Computed values

[HSE06] monoclinic Ca2Y2MnFeZr2O12 (Cc, No. 9): calculated band gap Eg = 2.5 eV
[r²SCAN+rVV10] YRu2O5 (Pnma), no spin: calculated band gap Eg = 0.0 eV
[HSE06] monoclinic Co2O(SO4) (C2/m, No. 12): calculated band gap Eg = 3.6 eV
[r²SCAN+rVV10] monoclinic Cu2Hg2SnSe5 (C2, No. 5): calculated band gap Eg = 0.0 eV
[r2SCAN] triclinic SrO2 (P1, No. 1): calculated band gap Eg = 1.8 eV
[r²SCAN+U] rhombohedral CdFe4V2O12 (R3m, No. 160): calculated band gap Eg = 2.1 eV
[HSEsol] tetragonal CdIn4I4Br2 (P4/mnc, No. 128): calculated band gap Eg = 1.7 eV
[r²SCAN+U+rVV10] monoclinic Fe2O2(OH)2·H2O (P21, No. 4): calculated band gap Eg = 2.2 eV
[HSE06] monoclinic Fe4Nb18O51 (C2/m, No. 12): calculated band gap Eg = 2.7 eV
[r²SCAN+rVV10] Sn2MoTe5 (P312): calculated band gap Eg = 0.0 eV
[r²SCAN+rVV10] CaV2O6 (Cmce): calculated band gap Eg = 3.2 eV
[r²SCAN+rVV10] InIrS3 (C2/m), no spin: calculated band gap Eg = 0.7 eV
[HSE06] rhombohedral CuGePSe (R3m, No. 160): calculated band gap Eg = 0.0 eV
[r2SCAN] tetragonal Nb9O14 (P4mm, No. 99): calculated band gap Eg = 0.0 eV
[HSE06] orthorhombic K6OSe2 (Cmce, No. 64): calculated band gap Eg = 2.3 eV
[r2SCAN] orthorhombic RbBa3CrTiRu2O12 (Cmme, No. 67): calculated band gap Eg = 0.0 eV
[r2SCAN] tetragonal Ba3Nb2O7 (I4/mmm, No. 139): calculated band gap Eg = 0.0 eV
[r2SCAN] triclinic GaMo3O6 (P-1, No. 2), treated as non-magnetic: calculated band gap Eg = 0.0 eV
[HSE06] fergusonite YNbO4 (C2/c, No. 15): calculated band gap Eg = 5.2 eV [observed: band gap 4.55 eV (monoclinic fergusonite, powder, UV-vis diffuse reflectance)]
[HSE06] AgNbF6 (Fm-3m): calculated band gap Eg = 4.5 eV
[HSE06] orthorhombic Fe2GeO5 (Pnnm, No. 58): calculated band gap Eg = 3.7 eV
[HSE06] orthorhombic CuSiO3 (Pmma, No. 51): calculated band gap Eg = 3.8 eV [observed: CuSiO3 (dehydrated dioptase, R-3): band gap 3.52 eV (powder, 300 K, UV-VIS reflectance)]
[GW (G0W0@r²SCAN)] rhombohedral Ba2V3(PF6)F18 (R32, No. 155), start: r²SCAN: calculated band gap Eg = 8.0 eV
[HSE06] cubic MgZn7Co16S32 (P-43m, No. 215): calculated band gap Eg = 1.8 eV
[HSE06] Rb2AgO(NO3) (Pmm2): calculated band gap Eg = 1.6 eV
[PBE0] tetragonal SiCO4 (I-4, No. 82): calculated band gap Eg = 9.9 eV
[r²SCAN+rVV10] CuAuO(SeO3) (P-1): calculated band gap Eg = 0.3 eV
[HSE06] monoclinic MnGeO4 (P2/c, No. 13): calculated band gap Eg = 3.0 eV
[HSE06] trigonal Li6Ca14P6SI14 (P-3, No. 147): calculated band gap Eg = 2.7 eV
[r2SCAN] monoclinic MnPd (P21/c, No. 14): calculated band gap Eg = 0.0 eV [observed: MnPd (P4/mmm): band gap 0 eV (metallic, no gap)]
[r²SCAN+rVV10] monoclinic ZnGaTe2I (Cm, No. 8): calculated band gap Eg = 1.6 eV
[HSE06] orthorhombic BaSrCa2Si2 (Pmn21, No. 31): calculated band gap Eg = 0.8 eV